crystal	symmetry	case	method	result	expt.
TiW3CN3	P3m1	-	MACE-MPA-0 (machine-learned potential)	elastic stiffness coefficient c44 124.9 GPa; ν (Hill average) 0.375; longitudinal sound velocity v_l (polycrystalline) 6.065 km/s; S-wave velocity of the polycrystalline material 2.716 km/s; Debye temperature from elastic constants 422.7 K	-
HfTiN	P4/nmm	on the lattice of HfCrN	PET-OMat-S (machine-learned potential)	elastic stiffness coefficient c44 128.7 GPa; ν (Hill average) 0.299; longitudinal sound velocity v_l (polycrystalline) 6.238 km/s; S-wave velocity of the polycrystalline material 3.342 km/s; Debye temperature from elastic constants 485.5 K	-
Ga₂AlNP₂	P3m1	-	SevenNet-0 (machine-learned potential)	elastic stiffness coefficient c44 30.57 GPa; ν (Hill average) 0.341; empirically predicted hardness H_V 4.488 GPa; longitudinal sound velocity v_l (polycrystalline) 5.752 km/s; S-wave velocity of the polycrystalline material 2.824 km/s; Debye temperature from elastic constants 360.3 K	-
NiHg₃	Pm3̄m	-	PBEsol	elastic stiffness coefficient c44 15.59 GPa; ν (Hill average) 0.433; longitudinal sound velocity v_l (polycrystalline) 2.799 km/s; S-wave velocity of the polycrystalline material 0.962 km/s; Debye temperature from elastic constants 123.8 K	-
Ti₂PdNi₃Al₂	P3m1	-	PET-OMat-S (machine-learned potential)	elastic stiffness coefficient c44 36.93 GPa; ν (Hill average) 0.344; longitudinal sound velocity v_l (polycrystalline) 5.841 km/s; S-wave velocity of the polycrystalline material 2.851 km/s; Debye temperature from elastic constants 395.4 K	-
wurtzite HgTe	-	-	SOGGA	elastic stiffness coefficient c44 11.54 GPa; ν (Hill average) 0.357; longitudinal sound velocity v_l (polycrystalline) 2.775 km/s; S-wave velocity of the polycrystalline material 1.309 km/s; Debye temperature from elastic constants 135.2 K	HgTe (F-43m): Poisson's ratio 0.344 (isotropic average of measured elastic constants), longitudinal speed of sound 2.76 km/s (298 K); HgTe (sphalerite, F-43m): Debye temperature 144 K (0 K)
NbP	I41md	-	PBEsol	elastic stiffness coefficient c44 111.7 GPa; ν (Hill average) 0.261; longitudinal sound velocity v_l (polycrystalline) 7.343 km/s; S-wave velocity of the polycrystalline material 4.176 km/s; Debye temperature from elastic constants 553.8 K	C44 109 GPa (tetragonal non-centrosymmetric, single crystal, 77 K, ultrasound pulse-echo)
Ti₇Nb₆	R3̄m	-	SevenNet-l3i5 (machine-learned potential)	elastic stiffness coefficient c44 9.85 GPa; ν (Hill average) 0.430; longitudinal sound velocity v_l (polycrystalline) 4.713 km/s; S-wave velocity of the polycrystalline material 1.646 km/s; Debye temperature from elastic constants 211.8 K	-